Simulation summary

- GaAlInB5N8 (space group Pm): GGA-PBEsol computed electronic band gap 2.55 eV
- Mg2ZnO3 (space group Immm): GLLB-SC computed electronic band gap 5.23 eV
- AgBiS2 (space group P3m1): HSE06@PBE computed electronic band gap 2.16 eV; vs experiment: AgBiS2 (phase not stated): band gap = 0.9 eV (reflectivity)
- Na2In2GeS6 (space group Cc), +2.25% uniaxial strain along [100]: HSE06@PBE computed electronic band gap 3.19 eV; vs experiment: unstrained Na2In2GeS6 (Cc): band gap = 3.17 eV (powder, 298 K, UV-vis diffuse reflectance)
- W3MoO12 (space group I4mm), +1% biaxial strain in the (001) plane: HSE06@PBE computed electronic band gap 1.97 eV
- tetragonal SiS2 (space group I-42d), +1.6% biaxial strain in the (001) plane: r2SCAN meta-GGA computed electronic band gap 3.63 eV
- CdZnSSe (space group P3m1): HSEsol computed electronic band gap 1.61 eV; vs experiment: Cd0.5Zn0.5S0.5Se0.5 (wurtzite, P63mc): band gap = 2.45 eV (film, 300 K, optical transmission)
- Si7C (space group P-43m), (001) biaxial strain, ε = -4.5%: GGA-PBEsol computed electronic band gap 0.00 eV
- Ge3Si5 (space group Cmm2), at 6 GPa: GW (G₀W₀@PBE) computed electronic band gap 0.71 eV
- Sn3S2Se4 (space group C2/m), (100) biaxial strain, ε = +1%: DFT-LDA computed electronic band gap 0.42 eV
- Ge2BiSbTe5 (space group P1): HSE06 hybrid DFT computed electronic band gap 0.28 eV
- GeSc2S2Te2 (space group Cm), under 4 GPa: HSE06 hybrid DFT computed electronic band gap 0.49 eV
- BaFe2HfO6 (space group R3): HSE06 hybrid DFT computed electronic band gap 3.38 eV
- InGa5N6 (space group R3), (11-20) biaxial strain, ε = -0.8%: HSE06@PBE computed electronic band gap 2.39 eV
- AgS (space group Pnma): HSE06@PBE computed electronic band gap 1.68 eV
- Ba2YNbO6 (space group Fm-3m), +1% biaxial strain in the (111) plane: GW (G₀W₀@PBE) computed electronic band gap 4.26 eV; vs experiment: unstrained Ba2YNbO6 (Fm-3m): band gap = 3.8 eV (powder, diffuse reflectance)
- SnO, sheet: HSE06@PBE computed electronic band gap 3.30 eV
- Zn5Se2Te3 (space group I-4m2): DFT-LDA computed electronic band gap 0.99 eV
- inverse perovskite Ba3PbO: HSEsol computed electronic band gap 0.00 eV
- HfNbTi2Si4 (space group Pmmm), at 2.5 GPa: WC computed electronic band gap 0.00 eV
- SnGeTe2 (space group Cm), (100) biaxial strain, ε = -1.5%: r2SCAN meta-GGA computed electronic band gap 0.15 eV
- AsNbO4 (space group Cmmm): GGA-PBEsol computed electronic band gap 0.36 eV
- Zn4InAlO7 (space group P63/mmc): HSE06@PBE computed electronic band gap 2.93 eV
- Cu2S (space group Pn-3m): DFT-LDA computed electronic band gap 1.33 eV; vs experiment: Cu2S (P21/c): band gap = 1.2 eV (indirect)
- MnTe (space group Cmcm), -3% uniaxial strain along [010]: GGA-PBE computed electronic band gap 0.00 eV; vs experiment: unstrained MnTe (NiAs type, P63/mmc): band gap = 1.27 eV
- hexagonal Y2O3 (space group P-3m1): PBE0 computed electronic band gap 6.54 eV; vs experiment: Y2O3 (cubic, Ia-3): band gap = 5.6 eV
- Mn5Sn3 (space group P63/mcm): GGA-PBE computed electronic band gap 0.00 eV
- La2Au4AgIn (space group R-3m): GGA-PBE computed electronic band gap 0.00 eV
- Mg8S7Se (space group P3m1): GGA-PBE computed electronic band gap 2.62 eV
- Mn3O4 (space group Fdd2): GGA-PBEsol computed electronic band gap 0.69 eV
- InCu2Sb (space group P-6m2): GGA-PBE computed electronic band gap 0.00 eV
- EuGeSb2 (space group P3m1): GGA-PBEsol computed electronic band gap 0.00 eV